* tetragonal S₈SnTi₃ (space group P4̄m2, No. 115), at p = 5 GPa: DFT (PBE) volume change -5.909 %
* rhombohedral O₁₂Sb₅Sc (space group R3̄m, No. 166): MACE-MPA-0 (machine-learned potential) softest optical mode frequency at q = 0 (negative if unstable) -169.2 cm^-1
* orthorhombic C₅NbSi₄ (space group Imm2, No. 44), at p = 4 GPa: DFT (PBEsol) near-Fermi-level density of states (DOS, window half-width ≈ 0.2 eV) 0.208 states/eV per atom
* CoNi3Si8 (space group Cmmm), +3% uniaxial strain along [001]: DFT (PBE) maximum distance from Si to its first-shell neighbors 2.729 Å, avg. transverse strain ε_T -0.824 %
* rhombohedral C₄Hf₆N₃Nb (space group R3m, No. 160): vdW-DF-cx (remark: doubtful: it includes the strain energy of another functional's geometry) formation enthalpy -1.47 eV atom⁻¹
* monoclinic ordered In₀.₇₅Ga₀.₂₅S (space group Cm, No. 8): PET-OMAD-S+D3(BJ) (machine-learned potential) formation enthalpy -0.61 eV atom⁻¹
* monoclinic ordered Sn₀.₃₇₅Si₀.₆₂₅ (space group Pm, No. 6): PET-OMat-S (machine-learned potential) incompressibility 58 GPa
* orthorhombic Al₂B₂N₃P (space group Pmm2, No. 25): DFT-LDA m_h* (harmonic average over directions) 0.693 m_0
* hexagonal SeTeW (space group P6₃mc, No. 186), uniaxially strained by +2% along [112̄0], zero transverse strain: PBE+D3(BJ) m_h* (harmonic average over directions) 0.902 m_0, strain-induced change in total energy 4.425 meV per atom, tension-positive uniaxial stress 3.141 GPa
* hexagonal Cu₇Mn₃Sb₃ (space group P6₃/m, No. 176): DFT (PBE) average volume per atom 15.1 A^3/atom
* A15 trichromium silicide: DFT (r2SCAN) average volume per atom 11.2 A^3/atom; vs measured: volume = 11.81 Å³/atom (diffraction)
* cinnabar cadmium telluride, in the unit cell of HgTe: PET-OMAD-S (machine-learned potential) (remark: doubtful; without LO-TO splitting) top zone-centre optical mode 178 cm^-1; vs measured: unstrained CdTe (F-43m): highest zone-centre phonon = 141 cm⁻¹ (Raman scattering)
* Mg2PtPd (space group Fm-3m): SevenNet-l3i5 (machine-learned potential) average volume per atom 16.1 A^3/atom
* trechmannite (AgAsS₂), (0001)-plane biaxial strain: +2%: DFT (PBE) calculated band gap E_g 1.03 eV; vs measured: unstrained AgAsS2 (C2/c): band gap = 1.95 eV (powder, diffuse reflectance absorption edge)
* rhombohedral CSiTaW (space group R3m, No. 160): PET-OMat-S (machine-learned potential) average volume per atom 13.6 A^3/atom
* cubic perovskite PbSnO3 (space group Pm-3m): SCAN calculated band gap E_g 2.15 eV; vs measured: PbSnO3 (Fd-3m): band gap = 2.8 eV (powder, UV-vis diffuse reflectance)
* Hf3SSe5 (space group R3): r2SCAN+D3(BJ) average volume per atom 24.6 A^3/atom
* tetragonal ordered Ta₀.₅Nb₀.₅Ir (space group P4/mmm, No. 123), +1.6% biaxial (001) strain at constant perpendicular cell length: DFT (PBEsol) near-Fermi-level density of states (DOS, window half-width ≈ 0.2 eV) 0.804 states/eV per atom, strain-induced change in total energy 14.78 meV per atom, half-trace of the in-plane stress tensor (compression negative) 9.542 GPa
* Ag5CuBi2 (space group Pm): DFT-LDA calculated band gap E_g 0.00 eV
* cubic ordered Ba₀.₅Sr₀.₅CrO₃ (space group Fm3̄m, No. 225): DFT (PBEsol) (remark: not the ground state) formation enthalpy -2.43 eV atom⁻¹
* orthorhombic Al₄Cu₂NiPt (space group Pmm2, No. 25): PET-OMat-S (machine-learned potential) average volume per atom 13.4 A^3/atom
* monoclinic Al₂BInN₄ (space group Cm, No. 8): PBE+D3(BJ) calculated lowest direct bandgap 1.678 eV
* monoclinic NbSi₆TiV (space group P2, No. 3): rev-vdW-DF2 average volume per atom 13.9 A^3/atom
* tetragonal KMgSb (space group P4/nmm, No. 129), (001)-plane biaxial strain: -2%: PET-OMat-S (machine-learned potential) strain-induced change in total energy 4.220 meV per atom, half-trace of the in-plane stress tensor (compression negative) -1.062 GPa
* tetragonal Hf₂Pd (space group I4/mmm, No. 139), in the unit cell of Hf₂Cu: DFT (r2SCAN) near-Fermi-level density of states (DOS, window half-width ≈ 0.2 eV) 0.659 states/eV per atom, ⟨v_F⟩ 4.390 10⁵ m/s
* trigonal Al₁₀NbTi (space group P312, No. 149): vdW-DF-cx formation enthalpy -0.19 eV atom⁻¹
* Sr3TeO6 (space group R-3): DFT (PBEsol) (remark: without LO-TO splitting) top zone-centre optical mode 697 cm^-1
* hexagonal ordered WS₁.₅Se₀.₅ (space group P6̄m2, No. 187): PBE+D3(BJ) a-axis length 3.183 Å, unit-cell edge length c 24.60 Å, volumetric mass density 8.350 g/cm³, mean nearest-neighbor separation 2.440 Å
* W2Se3Te (space group P3m1), P3m1 order with 15% unlike pairs: rev-vdW-DF2 volumetric mass density 9.324 g/cm³, mean nearest-neighbor separation 2.581 Å, a-axis length 3.359 Å, unit-cell edge length c 26.69 Å
* MoReSe₄, two-dimensional crystal, both in-plane lattice constants changed by -0.75%: DFT (PBEsol) mean nearest-neighbor separation 2.503 Å, thickness d from the bottommost to the topmost atom 3.609 Å, minimum distance from Se to its nearest neighbors 2.486 Å, maximum distance from Se to its first-shell neighbors 2.572 Å
* bcc niobium metal: DFT (PBEsol) average volume per atom 17.5 A^3/atom; vs measured: volume = 18.07 Å³/atom (diffraction)
* hexagonal N₆Ta₅ (space group P6₃/mcm, No. 193), uniaxial strain ε = +0.8% along [112̄0]: PET-OMat-S (machine-learned potential) average volume per atom 11.2 A^3/atom; vs measured: unstrained N6Ta5 (P63/mcm): volume = 10.92 Å³/atom (diffraction)